First-principles data

| Formula | Symmetry | System | Method | Result | expt. |
|---|---|---|---|---|---|
| B2 CoGa | - | - | r2SCAN | lowest antisite pair formation energy 2.24 eV | - |
| monoclinic Cu2Al2SeS3 | C2 | - | HSE06 | theoretical band-gap energy 2.86 eV | - |
| tetragonal Fe2NiB | I-4 | (001) facet | r2SCAN | workfunction 4.87 eV | - |
| Li7FeTa8O24 | P1 | - | HSEsol | theoretical band-gap energy 1.07 eV | - |
| Ta2GaC MAX phase | P63/mmc | interstitial P | r2SCAN | P–host binding energy for a single guest atom -1.81 eV; relaxation volume of one P interstitial 6.2 Å3; change in total magnetic moment of the cell on adding one P atom 0.00 μ_B | - |
| Y2Sc3Pd4Si6 | Immm | - | r2SCAN | volumetric mass density 5.70 g/cm3; E_hull (compound itself excluded from the hull) 40 meV/atom; cohesive energy E_c 5.28 eV/atom; density of states at the Fermi energy 0.29 per eV per atom | - |
| orthorhombic CaSbS2Br | Pnma | - | HSE06 | theoretical E_g^dir 2.41 eV | - |
| Ca3CuAg | Pmc21 | (010) surface | r2SCAN+rVV10 | specific surface energy 0.79 J m-2 | - |
| tetragonal ordered SrTe0.5S0.5 | P4/mmm | (001) facet | r2SCAN+rVV10 | specific surface energy 0.44 J m-2 | - |
| BaAg2In2 | Pnma | (112) surface | r2SCAN | specific surface energy 0.70 J m-2 | - |
| tetragonal Hf4NiIr | I422 | (332) facet | r2SCAN | specific surface energy 2.04 J m-2 | - |
| orthorhombic Pt2CdSb | Pbcm | (110) facet | r2SCAN+rVV10 | workfunction 4.42 eV | - |
| rhombohedral Au4BiP10 | R3m | - | r2SCAN | formation energy per atom -0.09 eV/atom | - |
| Ba3BiAs4 | Immm | neutral Bi vacancy, Bi-rich | r2SCAN+rVV10 | defect formation energy 1.25 eV | - |
| rhombohedral HgIn4P4S | R3m | - | HSE06 | theoretical band-gap energy 1.12 eV | - |
| C-type neodymium oxide | - | - | r2SCAN | average volume per atom 17.3 A^3/atom | volume = 16.97 Å³/atom (diffraction) |
| 2H-silicon carbide | - | Pd replacing Si | the study of a defect (r2SCAN, against HSE06's band edges) | defect formation energy at mid-gap under the most favorable growth conditions 5.67 eV | - |
| monoclinic ordered Sc0.125Ga0.875N | Cm | neutral Ga vacancy | r2SCAN | change in total cell magnetization due to one vacancy 3 μ_B | - |
| La2NiOsO6 | P21/c | - | r2SCAN | largest local moment 1.58 μ_B; saturation magnetic polarisation J_s 0.00 T; energy gain of the FM state over the most stable alternative spin configuration -36 meV per magnetic atom | - |
| tetragonal Ti3Co4Cu | P4/mmm | - | r2SCAN | B_0 164 GPa | - |
| Bi3AsSe3 | P21/m | - | HSE06 | theoretical E_g^dir 0.84 eV; theoretical fundamental gap including spin–orbit effects 0.24 eV | - |
| triclinic Ac5C2Br9 | P-1 | - | r2SCAN | modulus of elasticity in shear 14 GPa; Young's modulus (Y) 37 GPa | - |
| orthorhombic MnNi5 | Cmmm | Al at an interstitial site | r2SCAN | change in total magnetic moment of the cell on adding one Al atom 0.10 μ_B | - |
| tetragonal In2GeS | I-42d | temperature: 300, doping: 20 | r2SCAN with spin-orbit coupling | peak thermoelectric power factor (PF) for electrons at 300 K with a constant relaxation time of 10 fs 0.7 μW/(cm K²); n-type PF_max (best axis, 300 K, τ = 10 fs) 0.8 μW/(cm K²); transport effective mass of holes for p = 10²⁰ cm⁻³ at 300 K 1.08 m₀; maximum p-type power factor at 300 K (τ = 10 fs) 25.1 μW/(cm K²); p-type PF_max (best axis, 300 K, τ = 10 fs) 29.7 μW/(cm K²) | - |
| CsCu3Te3 | Cmcm | - | r2SCAN | theoretical band-gap energy 0.00 eV | - |
| tetragonal BaRu2Sb2 | I4/mmm | (001) facet | r2SCAN | workfunction 1.60 eV | - |
| orthorhombic Y2ZrO5 | Pnma | - | r2SCAN | net spin moment 0.00 μB per atom | - |
| orthorhombic CsZnTl4 | Cmcm | - | r2SCAN | volumetric mass density 8.86 g/cm3; E_hull (compound itself excluded from the hull) 91 meV/atom; cohesive energy E_c 1.76 eV/atom; density of states at the Fermi energy 0.43 per eV per atom | - |
| orthorhombic HfNiAu | Pnma | (210) facet, NSP calculation | r2SCAN | specific surface energy 1.62 J m-2 | - |
| ErCoGe | Pnma | - | r2SCAN | volumetric mass density 9.62 g/cm3; E_hull (compound itself excluded from the hull) -1 meV/atom; density of states at the Fermi energy 0.39 per eV per atom | - |
| triclinic Cd3W(H2PO3)8·4H2O | P1 | - | HSE06 | theoretical band-gap energy 1.21 eV | - |
| monoclinic LiCdInSe3 | Cm | - | G₀W₀@r2SCAN (with r2SCAN's spin-orbit coupling added) | minimum vertical band gap from one-shot GW with spin-orbit coupling 2.37 eV; theoretical ΔE_g (direct minus fundamental, SOC-corrected G0W0) 0.00 eV | - |